{"formula": "orthorhombic O6Sb2W", "sg": "Aea2", "case": "(010) in-plane biaxial strain of +2%, no out-of-plane cell relaxation", "xc": "PET-OMat-S (machine-learned potential)", "remark": "doubtful: it relaxed to a cell whose proportions differ from the given one's by over 8%", "strain energy [meV atom⁻¹]": 5.884, "mean biaxial stress (tension positive) [GPa]": 2.894}
{"formula": "PbSi6C7", "sg": "R3m", "case": "-1.5% biaxial strain in the (0001) plane, other dimensions held", "xc": "GGA-PBEsol", "average distance from each atom to its closest neighbor [Å]": 1.891, "d_min(Si–first shell) [Å]": 1.825, "longest Si bond length in the first coordination shell [Å]": 1.904}
{"formula": "orthorhombic HfNbO8Zr2", "sg": "Pmm2", "case": "under uniaxial strain of +1.6% in the [001] direction, other dimensions fixed", "xc": "GGA-PBEsol", "calculated band gap E_g [eV]": 0.0}
{"formula": "rhombohedral GaN4Sc2Y", "sg": "R-3m", "xc": "HSE", "calculated band gap E_g [eV]": 1.5}
{"formula": "Fe2P-type Pt2Ge", "sg": "P-62m", "xc": "GGA-PBEsol", "near-Fermi-level density of states (DOS, window half-width ≈ 0.2 eV) [states/eV per atom]": 0.224}
{"formula": "rhombohedral Fe3O4Sr", "sg": "R-3c", "xc": "PBE+U", "ΔE_f [eV/atom]": -1.8}
{"formula": "trigonal As2Ga2InP", "sg": "P3m1", "xc": "GGA-PBE", "a-axis lattice constant [Å]": 4.107, "unit-cell parameter c [Å]": 10.12, "density ρ [g/cm³]": 4.886, "average distance from each atom to its closest neighbor [Å]": 2.473, "d_min(P–first shell) [Å]": 2.392, "longest P bond length in the first coordination shell [Å]": 2.478}
{"formula": "tetragonal AgCsO", "sg": "I4/mmm", "case": "initially I4/m", "xc": "HSE06@PBE", "calculated band gap E_g [eV]": 3.0}
{"formula": "tetragonal germanium oxide", "case": "(001) in-plane biaxial strain of -0.5%", "xc": "GGA-PBEsol", "effective mass of electrons [m0]": 0.23}
{"formula": "cubic BST50", "sg": "Fm-3m", "case": "+1.5% axial strain in the [111] direction", "xc": "GGA-PBEsol", "a-axis lattice constant [Å]": 7.898, "density ρ [g/cm³]": 5.619, "average distance from each atom to its closest neighbor [Å]": 2.135, "d_min(Sr–first shell) [Å]": 2.775, "longest Sr bond length in the first coordination shell [Å]": 2.809, "mean lateral strain ε_lat [%]": -0.338}
{"formula": "orthorhombic barium orthosilicate", "sg": "Pnma", "xc": "GGA-PBEsol", "Debye temperature (elastic) [K]": 327.6}
{"formula": "tetradymite-type Sb2SeTe2", "case": "+1.5% axial strain in the [11-20] direction", "xc": "PBE+D3(BJ)", "mean atomic volume [Å^3/atom]": 30, "observed": "unstrained Sb2SeTe2 (R-3m): volume = 30.32 Å³/atom (302 K, diffraction)"}
{"formula": "monoclinic Al2NbO8Ta", "sg": "Cm", "case": "(001) in-plane biaxial strain of +2.4%", "xc": "PET-MAD-S 1.6 (machine-learned potential)", "mean atomic volume [Å^3/atom]": 12}
{"formula": "tetragonal CNV2", "sg": "P4/mmm", "case": "(110) in-plane biaxial strain of -1.6%", "xc": "PET-OMat-S (machine-learned potential)", "mean atomic volume [Å^3/atom]": 9}
{"formula": "CuPt-ordered GaInP2", "case": "(0001) in-plane biaxial strain of +3%", "xc": "GGA-PBEsol", "out-of-plane strain ε_⊥ for the (0001) orientation [%]": -1.542}
{"formula": "tetragonal BrGe2PZr2", "sg": "P4mm", "xc": "PET-MAD-S 1.6 (machine-learned potential)", "bulk modulus B_0 [GPa]": 102}
{"formula": "cubic BIn3P4", "sg": "P-43m", "xc": "GGA-PBE", "remark": "doubtful", "harmonic average of the effective mass of holes over crystal directions [m0]": 0.508}
{"formula": "hexagonal MoS4W", "sg": "P-6m2", "case": "+0.5% axial strain in the [0001] direction", "xc": "GFN1-xTB (tight binding)", "remark": "doubtful: it relaxed to a cell whose proportions differ from the given one's by over 8%", "lowest Γ-point phonon frequency excluding acoustic modes (imaginary reported as negative) [cm⁻¹]": 21.74}
{"formula": "Ba2Si", "sg": "Pnma", "xc": "GGA-PBEsol", "mean atomic volume [Å^3/atom]": 37}
{"formula": "monoclinic potassium wolframate", "sg": "C2/m", "xc": "GGA-PBE", "effective mass of electrons [m0]": 0.59}
{"formula": "orthorhombic BrClLi2", "sg": "Imma", "xc": "r²SCAN", "energy relative to the ordered P4/mmm structure [meV atom⁻¹]": -2.873}
{"formula": "cubic CNZr2", "sg": "Fd-3m", "xc": "PET-MAD-S 1.6 (machine-learned potential)", "mean atomic volume [Å^3/atom]": 13}
{"formula": "rock-salt rubidium chloride", "sg": "Fm-3m", "xc": "GGA-PBE", "mean atomic volume [Å^3/atom]": 38, "observed": "volume = 35.60 Å³/atom (diffraction)"}
{"formula": "Ti6AlSiC4", "sg": "P-6m2", "xc": "GGA-PBEsol", "near-Fermi-level density of states (DOS, window half-width ≈ 0.4 eV) [states/eV per atom]": 0.310}
{"formula": "trigonal Al2GaSb3", "sg": "P3m1", "case": "(10-10) in-plane biaxial strain of +1.6%", "xc": "GGA-PBEsol", "mean atomic volume [Å^3/atom]": 30}
{"formula": "CdCl2-type NiCl2", "sg": "R-3m", "case": "-2% biaxial strain in the (0001) plane", "xc": "TASK", "largest atomic spin magnetic moment [μ_B]": 1.621, "observed": "unstrained NiCl2 (CdCl2 type, R-3m): ordered moment = 2.11 μB (for Ni)"}
{"formula": "Fe2Ni3", "sg": "R-3m", "case": "+0.75% biaxial strain in the (0001) plane", "xc": "EAM (force field)", "mean atomic volume [Å^3/atom]": 11}
{"formula": "LaFe4Sb12", "sg": "Im-3", "xc": "GGA-PBEsol", "a-axis lattice constant [Å]": 9.060, "density ρ [g/cm³]": 8.143, "average distance from each atom to its closest neighbor [Å]": 2.569, "d_min(Fe–first shell) [Å]": 2.518, "longest Fe bond length in the first coordination shell [Å]": 2.518, "observed": "a = 9.139 Å (filled skutterudite)"}
{"formula": "nickel monoxide", "case": "2D form, isotropic in-plane strain of -0.75%", "xc": "GGA-PBEsol", "magnetization M [μ_B/atom]": 0.5}
{"formula": "monoclinic Al2LaLuO6", "sg": "Pm", "xc": "GGA-PBE", "effective mass of electrons [m0]": 0.53}
{"formula": "tetragonal Mg4MnO5", "sg": "I4/mmm", "case": "(001) in-plane biaxial strain of +2%", "xc": "GGA-PBEsol", "out-of-plane strain ε_⊥ for the (001) orientation [%]": -1.448}
{"formula": "orthorhombic GeSi2Sn", "sg": "Pmm2", "case": "+3% axial strain in the [001] direction", "xc": "GFN1-xTB (tight binding)", "mean atomic volume [Å^3/atom]": 25}